Calculated properties

Calculations on hexagonal FePtAs (iron platinum arsenide) (P$\bar{6}$2m) with GGA-PBE yield a formation enthalpy of 0.0 eV per atom.

Calculations on RbHf2PCl6 (P4/mmm) with GGA-PBEsol yield a mean atomic volume of 24 A^3/atom.

Calculations on trigonal C$_2$Ge$_2$PbSi$_3$ (P3m1) with r2SCAN meta-GGA (remark: doubtful: it includes the strain energy of another functional's geometry) yield a formation enthalpy of 0.2 eV per atom.

Calculations on ZrPtSe4 (P2/c) (+1% biaxial strain in the (100) plane) with r2SCAN meta-GGA yield a theoretical E$_g$ of 0.4 eV.

Calculations on an atomically thin sheet of ordered SnS$_{0.5}$Se$_{0.5}$ (uniaxial strain of +1.2% parallel to the shortest primitive vector) with rev-vdW-DF2 (remark: doubtful) yield a valence band maximum below the vacuum level of 4.5 eV.

With EAM (force field), we obtain for alpha-Zr (P63/mmc) (remark: without LO-TO splitting) an ω$_{max}$(Γ) of 200 1/cm.

Calculations on In4B4As3P5 (Pmm2) with PET-MAD-S 1.6 (machine-learned potential) (remark: without LO-TO splitting) yield an ω$_{max}$(Γ) of 648 1/cm.

When unstrained LiZnP (F-43m) is measured, the highest zone-centre phonon is 363 cm⁻¹ (Raman scattering). Calculations on half-Heusler lithium zinc phosphide (+1% uniaxial deformation along [001]) with GGA-PBE (remark: without LO-TO splitting) yield an ω$_{max}$(Γ) of 356 1/cm.

Calculations on tetragonal intermetallic TiNiAl$_2$ (I4/mmm) (+4.5% [001] uniaxial strain, lateral dimensions fixed) with MEAM (force field) (remark: doubtful: it relaxed to a cell whose proportions differ from the given one's by over 8%; without LO-TO splitting) yield an ω$_{max}$(Γ) of 362 1/cm.

Calculations on rhombohedral scandium(III) selenide (R$\bar{3}$m) with DFT-LDA yield a CBM effective mass of 0.51 m0.

Calculations on monoclinic FLi$_5$O$_4$V (Cm) with r2SCAN meta-GGA yield a net magnetic moment μ of 0.0 Bohr magnetons per atom.

Calculations on trigonal ordered MoS$_{1.5}$Se$_{0.5}$ (P3m1) (-3% uniaxial deformation along [1$\bar{1}$00]) with GGA-PBE yield a theoretical direct gap E$_g$,dir of 1.426 eV.

With r2SCAN meta-GGA, we obtain for Na2HgF4 (I4/mmm) (at 2 GPa) a mean atomic volume of 17 A^3/atom.

With GGA-PBEsol, we obtain for cubic intermetallic NiV$_2$ (Fm$\bar{3}$m) (remark: without LO-TO splitting) an ω$_{max}$(Γ) of 235 1/cm.

Experimentally, Te (P3121) has a shear modulus of 16 GPa (trigonal), a Young's modulus of 41 GPa, a C11 of 32.7 GPa (single crystal, 295 K, sound velocity), a C12 of 8.6 GPa (trigonal, single crystal), a C13 of 26 GPa and a C33 of 72.2 GPa (trigonal, adiabatic). With PBE+D3, we obtain for tellurium-I a Hill shear modulus of 22.21 GPa, an E$_{VRH}$ of 54.34 GPa, a c$_{11}$ of 50.39 GPa, a c$_{12}$ of 11.81 GPa, a c$_{13}$ of 27.48 GPa and a c$_{33}$ of 77.01 GPa.

Calculations on hexagonal intermetallic HfV (P$\bar{6}$m2) with DFT-LDA (remark: doubtful: it includes the strain energy of another functional's geometry) yield a formation enthalpy of 0.4 eV per atom.